{"formula": "trigonal MgHgZnS₃", "sg": "P3m1", "case": "(0001) plane strained biaxially by -2.4%, remaining dimensions unchanged", "xc": "GGA-PBEsol", "total energy per atom referenced to zero strain [meV/atom]": 12.22, "average in-plane stress (tensile positive) [GPa]": -3.686}
{"formula": "rhombohedral Li₂MgMn₃O₈", "sg": "R3̄m", "xc": "r²SCAN", "maximum local spin moment [μB]": 2.537, "experiment": "Li2MgMn3O8 (cation-ordered cubic spinel, P4332): ordered moment 3 μB (powder, for Mn, 1.8 K, SQUID magnetisation isotherm up to 7 T)"}
{"formula": "rhombohedral GeInSbSe₄", "sg": "R3m", "xc": "vdW-DF-C09", "cell volume per atom [Å³/atom]": 24.8}
{"formula": "cubic Mg₃Ag₂S₄", "sg": "P4̄3m", "xc": "PET-OMat-S (machine-learned potential)", "bulk modulus [GPa]": 50}
{"formula": "orthorhombic Na₃AgS₂", "sg": "Ibam", "case": "+1% (001) biaxial strain", "xc": "RPBE", "remark": "doubtful", "hole effective mass (harmonic mean over directions) [m₀]": 1.488}
{"formula": "trigonal Mg₃HgZn₂O₆", "sg": "P3m1", "xc": "HSE03", "calculated VBM–CBM gap [eV]": 1.06}
{"formula": "hexagonal In₃V₃N₈", "sg": "P6̄", "xc": "r²SCAN", "electron effective mass [m₀]": 2.19}
{"formula": "trigonal Sc₂GaAl₃N₆", "sg": "P3m1", "xc": "PET-OMAD-S+D3(BJ) (machine-learned potential)", "cell volume per atom [Å³/atom]": 9.2}
{"formula": "tetragonal Li₄Na₂HgPb", "sg": "P4/mmm", "case": "+0.8% (001) biaxial strain", "xc": "BLYP", "D(E) averaged from about 0.2 eV below to about 0.2 eV above EF [states/eV per atom]": 0.436, "total energy per atom referenced to zero strain [meV/atom]": 0.305, "average in-plane stress (tensile positive) [GPa]": 0.351}
{"formula": "monoclinic Sn₂PbSi₅", "sg": "Cm", "xc": "GFN1-xTB (tight binding)", "remark": "without LO-TO splitting", "highest optical phonon frequency at Γ [cm⁻¹]": 437}
{"formula": "monoclinic ordered Hf₀.₅Zr₀.₅N", "sg": "Cm", "xc": "GGA-PBE", "heat of formation [eV per atom]": -1.77}
{"formula": "hexagonal LaNiSnH₂", "sg": "P6₃/mmc", "case": "uniaxial strain ε = -1.5% along [0001]", "xc": "LDA", "calculated VBM–CBM gap [eV]": 0.00}
{"formula": "Ba2HfZrO6", "sg": "Fm-3m", "case": "+0.5% biaxial strain in the (001) plane", "xc": "GGA-PBEsol", "ρ [g/cm3]": 7.264, "average nearest-neighbor distance ⟨dNN⟩ [Å]": 2.256, "shortest Zr–X distance (X in the first shell) [Å]": 2.091, "longest center-to-vertex distance in the Zr coordination polyhedron [Å]": 2.108, "out-of-plane strain normal to (001) [%]": -0.249}
{"formula": "rhombohedral ordered Mg₀.₅Zn₀.₅O", "sg": "R3m", "xc": "r²SCAN", "calculated Eg (direct) [eV]": 2.220, "experiment": "Mg0.5Zn0.5O (alloy, P63mc): band gap 4.5 eV (film)"}
{"formula": "tetragonal Ba₂ZrSnO₆", "sg": "P4/mmm", "case": "+1% (001) biaxial strain", "xc": "HSE06@PBE", "calculated Eg (direct) [eV]": 4.189, "experiment": "unstrained BaZr0.5Sn0.5O3 (alloy, Pm-3m): band gap 4.2 eV (UV-vis diffuse reflectance at room temperature)"}
{"formula": "molybdenum diselenide", "case": "two-dimensional crystal, biaxially strained in plane by -1%", "xc": "HSE06@PBE", "calculated Eg (direct) [eV]": 2.057}
{"formula": "PtNi3Pb4", "sg": "R3m", "xc": "MACE-MPA-0 (machine-learned potential)", "lowest zone-center optical phonon frequency (negative if imaginary) [cm⁻¹]": -60.95}
{"formula": "rhombohedral ordered ZnS₀.₆Se₀.₄", "sg": "R3m", "case": "+4.5% shear, axes [112̄0] and [11̄00]", "xc": "PBE0", "calculated VBM–CBM gap [eV]": 3.19}
{"formula": "Mg5S4Te", "sg": "R-3m", "xc": "LDA", "calculated VBM–CBM gap [eV]": 0.00}
{"formula": "monoclinic ordered Al₀.₅Ga₀.₅PSe₄", "sg": "C2", "xc": "MACE-MPA-0+D3(BJ) (machine-learned potential)", "lowest zone-center optical phonon frequency (negative if imaginary) [cm⁻¹]": 31.89}
{"formula": "trigonal Ge₂Sc₂Te₅", "sg": "P3̄m1", "xc": "rev-vdW-DF2", "unit-cell parameter a [Å]": 4.168, "unit-cell edge length c [Å]": 17.06, "ρ [g/cm3]": 5.649, "average nearest-neighbor distance ⟨dNN⟩ [Å]": 2.915, "shortest Ge–X distance (X in the first shell) [Å]": 2.962, "longest center-to-vertex distance in the Ge coordination polyhedron [Å]": 2.991}
{"formula": "tetragonal trimolybdenum phosphide", "sg": "I4̄2m", "case": "uniaxial strain ε = -1.6% along [100]", "xc": "BLYP", "D(E) averaged from about 0.4 eV below to about 0.4 eV above EF [states/eV per atom]": 0.701}
{"formula": "tetragonal Ca₂VSi₂O₈", "sg": "P4bm", "xc": "PBE+U", "unit-cell parameter a [Å]": 8.374, "unit-cell edge length c [Å]": 4.995}
{"formula": "FeB-type hafnium monosilicide", "xc": "r²SCAN", "cell volume per atom [Å³/atom]": 16.9, "experiment": "volume 16.97 Å³/atom (diffraction)"}